Calculated properties

crystal; symmetry; observed; method; result
rock-salt SrTe; Fm-3m; smallest direct gap = 3.6 eV (optical spectroscopy); r²SCAN0; calculated E_g 3.38 eV
NbFeSb; F-43m; -; RPBE; "second-order elastic constant C33 296 GPa; second-order elastic constant C44 63.2 GPa; second-order elastic constant C66 63.2 GPa"
gallium trichloride; C2/m; volume = 29.31 Å³/atom (diffraction); PBE0; volume 36.5 Å3/atom
Ge3Zr5; P6_3/mcm; -; r²SCAN0; volume 19.6 Å3/atom